Simulation summary

According to r²SCAN, B6 Fe3 Th2 [No. 65] has a formation enthalpy of -0.41 eV/atom. According to r²SCAN, Ce1 Hf3 O8 [No. 2] has a shear modulus of elasticity of 68 GPa and a Young's modulus of elasticity of 173 GPa. According to HSE06 (on a learned potential's structures, which DFT didn't relax again where its forces were small, with any size correction from that potential's own relaxations, and in HSE06's lattice), Li4TaNb3O12 [R3] has a V_O diffusion barrier E_mig for transport in all three directions at the HSE06 level of 0.97 eV. At the r2SCAN+rVV10 level, S2 Sc3 Se2 (3 1 -1) [No. 12] shows a work function φ of 3.83 eV. At the HSE06 level, AgCd2GaS4 [Pmn21] shows a calculated lowest direct bandgap of 2.25 eV and a calculated band gap including spin-orbit coupling of 2.25 eV. Measurements on AgCd2GaS4 (Pmn21) find a band gap of 2.28 eV (single crystal, 297 K, optical absorption edge). At the r²SCAN level, LaNi3Ge2 [P63/mmc] shows a theoretical density of 7.88 g/cm^3, an energy above the convex hull of competing phases of 12 meV/atom, a cohesive energy Ec of 4.84 eV/atom and a total DOS at the Fermi energy of 0.58 per eV per atom. At the r2SCAN+D4 level, B1 Se1 Ta1 [No. 166] shows an average volume per atom of 15.2 Å³/atom. At the r2SCAN+rVV10 level, β-FeSi2 (non-spin-polarized) shows a theoretical density of 5.10 g/cm^3 and a cohesive energy Ec of 5.16 eV/atom. Measurements on FeSi2 (Cmce) find a density of 4.9 g/cm³ (300 K).